Simulation summary

Within DFT-LDA, MoW3Se5Te3 in Pm is found to have a calculated smallest direct gap of 0.739 eV.

Sc2GaN3 in Immm was studied in DFT (PBE), where its lattice constant a equals 3.143 Å, its lattice constant b equals 4.515 Å, its lattice constant c equals 9.324 Å, its density equals 5.061 g/cm³ and its mean distance to the nearest neighbour equals 2.193 Å.

Within DFT (PBEsol), AlGa2As3 in P-4m2 (ordering with P-4m2 symmetry, 44% of pairs unlike) is found to have a volume of 23.0 Å³ per atom.

PtSi (platinum silicide) in F-43m was studied in DFT (PBEsol), where its density of states within about 0.2 eV of the Fermi level equals 0.403 states/eV per atom, its mean Fermi velocity equals 9.583 10⁵ m/s and its energy relative to the Pnma structure equals 374.8 meV/atom.

Within r2SCAN meta-GGA, WNbC2 in R-3m is found to have a density of states within about 0.2 eV of the Fermi level of 0.405 states/eV per atom and a mean Fermi velocity of 7.206 10⁵ m/s.

Within r2SCAN meta-GGA, TiNbRu2 in Fm-3m (at 10 GPa) is found to have a lowest optical phonon at the zone centre (negative if imaginary) of 198.8 cm⁻¹.

Pt6PbCaO8 in Pm-3 was studied in MACE-MPA-0 (machine-learned potential), where its shear modulus (Hill average) equals 60.38 GPa, its Young's modulus (Hill average) equals 163.4 GPa, its elastic constant C11 equals 254.1 GPa, its elastic constant C12 equals 150.8 GPa and its elastic constant C44 equals 67.03 GPa.

BN (boron nitride) in F-43m (-3% strain applied along the [111] axis) was studied in HSE06 hybrid DFT, where its calculated band gap equals 5.81 eV. Measurements on unstrained BN (cubic, F-43m) find a band gap of 6.0 eV.

Within DFT (PBEsol), GaInSbAs in R3m is found to have a volume of 28.4 Å³ per atom.

Within DFT (PBEsol), AgTaP2 in R-3m (at 10 GPa) is found to have a mean Fermi velocity of 4.135 10⁵ m/s.

Within r2SCAN meta-GGA, MnPtAs in P42/mmc (remark: doubtful) is found to have an energy of formation of -0.41 eV per atom.

Mo3NbS6Se2 in P3m1 was studied in PBE+D3(BJ), where its energy of formation equals -0.96 eV per atom.

Fe3CoB4 in Pm (+1% uniaxial strain along [001]) was studied in r2SCAN meta-GGA, where its lattice constant a equals 3.978 Å, its lattice constant b equals 2.929 Å, its lattice constant c equals 5.494 Å, its density equals 6.998 g/cm³, its mean distance to the nearest neighbour equals 1.954 Å and its shortest distance from Fe to its first shell of neighbours equals 2.098 Å.

SnSi2O6 in C2 (biaxial ε∥ = -0.75%, (001) plane) was studied in mBJ, where its calculated band gap equals 5.63 eV.

Within rev-vdW-DF2, LuSBr in Pmmn is found to have a volume of 27.5 Å³ per atom.

Within DFT (PBE), MgLi in P-6m2 ((10-10) biaxial strain, ε∥ = +1.5%, ε⊥ = 0) (remark: without LO-TO splitting) is found to have a top optical phonon of 292 cm⁻¹.

Within DFT (PBEsol), RuCoPdNi in Pmmm (-1.5% biaxial strain in the (001) plane) is found to have a density of states within about 0.2 eV of the Fermi level of 1.423 states/eV per atom, a spin polarisation near the Fermi level of -10.28 % and a largest spin moment on one atom of 1.804 μB.

Within r2SCAN meta-GGA, InBAs2 in P-4m2 is found to have a lowest optical phonon at the zone centre (negative if imaginary) of 83.85 cm⁻¹.

Au2WS4 in P222 was studied in DFT-LDA (remark: doubtful: it includes the strain energy of another functional's geometry), where its energy relative to the P-42m order equals 82.79 meV/atom.

SnNbPb2S6 in P4/mmm was studied in MS2 (remark: doubtful: it includes the strain energy of another functional's geometry), where its energy of formation equals -0.33 eV per atom.

Within PBE+D3, In2RbCsBrCl5 in Imm2 is found to have an energy of formation of -1.66 eV per atom.

AlGaP2 in P-4m2 was studied in MACE-MPA-0 (machine-learned potential), where its energy of formation equals -0.53 eV per atom.

Within DFT (PBE), PtFe5Mn2 in Amm2 (fixed Mn2Fe5Ni cell) is found to have a net moment of 1.67 μB per atom.

AlPtCo2 in Pmmm ((100) biaxial strain, ε∥ = +1.6%, ε⊥ = 0) was studied in DFT (PBE), where its density of states within about 0.2 eV of the Fermi level equals 1.238 states/eV per atom, its mean Fermi velocity equals 2.212 10⁵ m/s, its spin polarisation near the Fermi level equals -68.25 % and its largest spin moment on one atom equals 1.263 μB.

NiAs (nickel arsenide) in F-43m was studied in DFT (PBE), where its energy of formation equals 0.04 eV per atom. In the lab, NiAs (hexagonal, P63/mmc) shows a formation enthalpy of -0.373 eV/atom (298 K).

SrMnO3 (strontium manganite) in P63/mmc (↑↓↑↓ spin stacking of (0001) planes) was studied in PBE+U, where its largest spin moment on one atom equals 2.869 μB. When SrMnO3 (Pm-3m) is measured, the ordered moment is 2.6 μB (for Mn, 77 K, neutron diffraction).

Within LAK, Ti2HfSiO8 in Pmmm (under 7.5 GPa) is found to have a mean electron mass of 1.11 electron masses.

ZnHgMgS3 in P3m1 (biaxial ε∥ = -1.6%, (0001) plane) was studied in MACE-MPA-0 (machine-learned potential), where its energy relative to the unstrained cell equals 3.710 meV/atom and its mean in-plane stress, positive in tension equals -1.599 GPa.

Within DFT-LDA, VRuO4 in Cmmm (biaxial ε∥ = +0.5%, (001) plane) is found to have a density of states within about 0.2 eV of the Fermi level of 0.570 states/eV per atom.

Within CHGNet 0.3.0 (machine-learned potential), WMoO6 in P4mm (biaxial ε∥ = +2.4%, (110) plane) is found to have a volume of 15.1 Å³ per atom.

Within r2SCAN meta-GGA, In3NP2 in Pm ((001) biaxial strain, ε∥ = -2.4%, ε⊥ = 0) is found to have an energy relative to the unstrained cell of 16.76 meV/atom and a mean in-plane stress, positive in tension of -5.222 GPa.

Within r2SCAN meta-GGA, TiHfMg4S8 in P2221 is found to have a mean electron mass of 1.31 electron masses.